Within r²SCAN, the (10-10) facet of trigonal Ba₇Sr₄Ca [P-3m1, #164] (5.8 Å film) is found to have a work function of 2.35 eV. The (001) facet of cubic SrGeF₆ [Fm-3m, #225] (12.6 Å film) was studied in N12, where its electron affinity equals 2.76 eV. Within GGA-PBEsol, a neutral Cd vacancy (site 3 of 4) in Cd4ZnSe2Te3 [Imm2] (30-atom cell, from the pure elements) is found to have a defect formation energy of 2.40 eV. Within MS1, a neutral Se-on-Sn antisite (next to 3 S and 3 Se) in SnGe2SSe2 [P3m1] (36-atom cell) is found to have a calculated widest gap near the Fermi level of 0.356 eV and a calculated gap between filled and empty levels of 0.025 eV. The point defect Nb_{Cu} in 2H-ScCuO₂ (1 in 8) was studied in GGA-PBEsol (remark: doubtful: differences from other cells or methods may come from unequal k-meshes, smearings or other settings), where its largest spin moment on one atom equals 0.751 μB. Within GGA-PBEsol, the (100) facet of tetragonal CaIrCoSi₂ [I-4m2, #119] (7.9 Å film) is found to have a mean distance to the nearest neighbour of 2.433 Å, a distance between the film's outermost nuclei of 6.172 Å and a shortest distance between two atoms of 2.261 Å. A neutral F vacancy in K2IrF6 [P-3m1] (27-atom cell, from the pure elements) was studied in HSE (remark: doubtful: it includes the strain energy of another functional's geometry), where its defect formation energy equals 3.78 eV. Within HSE, a (001)-oriented slab of Nb₂Cu (about 9 Å thick, with Cr for the outermost Nb) is found to have a net moment of 0.82 μB per atom. The (100) surface of Cd2Zn3S2Se3 [Imm2] (6.0 Å film) was studied in LDA, where its calculated band gap equals 1.52 eV. Within HSE, the (11-20) facet of rhombohedral Au₂InSn [R3m, #160] (5.9 Å film) (remark: doubtful: it includes the strain energy of another functional's geometry) is found to have a surface energy of 0.52 J/m². HfTi2Co2Li3 [Ama2] was studied in GGA-PBEsol, where its energy of formation equals -0.02 eV per atom. Within r²SCAN+rVV10, the (100) facet of orthorhombic CuGe₂P₃ [Imm2, #44] (7.6 Å film) is found to have a density of states within about 0.2 eV of the Fermi level of 0.149 states/eV per atom. Within rev-vdW-DF2, monoclinic AlTaS₄ [P2/m, #10] is found to have a density of states within about 0.4 eV of the Fermi level of 0.155 states/eV per atom. Within GGA-PBEsol, a neutral Au vacancy (site 1 of 2) in Pd12Au3Sb [P4/mmm] (32-atom cell, from the pure elements) is found to have a defect formation energy of 1.85 eV. The (0001) surface of Nb3C2 [R-3c] (7.5 Å film) was studied in PET-OMat-S (machine-learned potential), where its surface energy equals 2.99 J/m². trigonal HfZr₃P₄ [P3m1, #156] was studied in r²SCAN+SOC, where its density of states within about 0.4 eV of the Fermi level equals 0.289 states/eV per atom. Within HSE, orthorhombic Pt₅NiCu₆ [Immm, #71] (remark: doubtful: it includes the strain energy of another functional's geometry) is found to have an energy of formation of -0.12 eV per atom. Within r²SCAN, the point defect Sb_{Te} in tetragonal CuZn₂GaTe₄ [I-42m, #121] (1 in 16) is found to have a substitution energy of 1.20 eV. The (100) facet of orthorhombic Ga₅PSb₄ [Imm2, #44] (8.5 Å film) was studied in r²SCAN, where its ionization potential equals 4.90 eV. Within r²SCAN, the (10-10) facet of hexagonal Zr₃Rh₂PdAl₃ [P-62m, #189] (6.2 Å film) is found to have a surface energy of 2.16 J/m². Experimentally, ScNbO4 (P2/c) has an optical gap of 4.8 eV (from a fit with excitons, not a Tauc plot, at room temperature, by diffuse reflectance, on a powder). monoclinic ScNbO₄ [C2/m, #12] was studied in r²SCAN, where its calculated band gap equals 3.75 eV. Within r²SCAN, the point defect Cuᵢ⁰ in monoclinic InGaN₂ [Cc, #9] (32-atom cell) is found to have a largest shift of a host atom of 0.615 Å. Y3PtPd2In3 [P31m] was studied in HSE12, where its density of states within about 0.4 eV of the Fermi level equals 0.509 states/eV per atom. Within HSE, the point defect V_{Ga}⁰ (12-fold site) in hexagonal LaCu₄Ga₆ [P-6m2, #187] (33-atom cell, from the pure elements) (remark: doubtful: it includes the strain energy of another functional's geometry) is found to have a defect formation energy of 0.58 eV. orthorhombic TiMo₂CrC₄ [Pmm2, #25] was studied in PBEsol+DMFT, where its largest lasting moment of a d shell in the paramagnet equals 0.182 μB, its largest instantaneous moment of a d shell equals 1.844 μB and its mass enhancement of the quasiparticles equals 1.130. Vanadium substituting for Ta (site 4 of 5) in orthorhombic Ta₇Mo [Pmmm, #47] (1 in 28) was studied in r²SCAN, where its substitution energy equals 0.28 eV. Within MACE-MPA-0 (machine-learned potential), Ga substituting for Cd (site 1 of 5) in Cd5HgS3Se3 [Cm] (1 in 15) is found to have a substitution energy of 0.16 eV. Within PBEsol+SOC, tetragonal SmCuSb₂ [P4/nmm, #129] is found to have a density of states within about 0.2 eV of the Fermi level of 2.402 states/eV per atom, a largest spin moment on one atom of 5.319 μB and a largest orbital moment on one atom, in size of 1.905 μB. A sheet of TaMoReSe6 [Cm] (3 layers) was studied in r²SCAN+rVV10, where its calculated band gap equals 0.74 eV. Within GGA-PBEsol, a neutral F vacancy (2-fold site) in AgNi2GaF8 [Cmmm] (24-atom cell) is found to have a net spin moment of the cell of 7 μB and a largest spin moment on one atom of 1.671 μB. Within r²SCAN, the point defect Mn_{Co} (site 1 of 2) in cubic MgCo [Fd-3m, #227] (1 in 12) (remark: doubtful) is found to have a substitution energy of -0.10 eV. Within GGA-PBEsol, Sn substituting for In in YScInN3 [Pmmn] (1 in 8) is found to have a substitution energy of 0.72 eV.